Simulation summary

## 1T-PtS2 (P-3m1), on the lattice of PtSe2
PBE+D3(BJ) results
calculated E_gap: 0.2 eV
observed: unstrained PtS2 (P-3m1): band gap = 0.7 eV (powder, quoted from Hulliger)

## ZnCu2P2 (I4/mmm)
PBE+D3(BJ) results
calculated E_gap: 0.0 eV

## titanium tungsten palladium silicide (Ti2WPdSi4) (Pm)
MACE-MPA-0 (machine-learned potential) results
remark: doubtful: it relaxed to a cell whose proportions differ from the given one's by over 8%
Voigt–Reuss–Hill shear modulus: 46.03 GPa
Young's modulus E in the Hill approximation: 124.6 GPa

## barium strontium iron hydride (BaSrFeH6) (F-43m)
PBEsol results
V/N: 12 Å3/atom

## intermetallic Co2RuNi (P-6m2)
MACE-MPA-0 (machine-learned potential) results
remark: not the ground state
lowest zone-centre optic mode frequency (negative when imaginary): 104.4 1/cm

## Co2ZrSi2 (I4/mmm), -1.5% biaxial strain in the (001) plane
PBEsol results
out-of-plane strain normal to (001): 1.112 %

## Sr3ZrTiRuO9 (P3m1)
HSE06 results
remark: doubtful: the run may have ended in a false, metastable or unconverged electronic or spin state
calculated E_gap: 0.0 eV

## MgAg6Cl8 (Fm-3m)
PBEsol results
lattice constant a: 10.86 angstrom
mass per unit volume: 4.960 g/cc
avg. NN distance r_NN: 2.623 angstrom
shortest bond length from Cl to its first coordination sphere: 2.520 angstrom
maximum first-shell Cl–neighbour separation r_max: 2.721 angstrom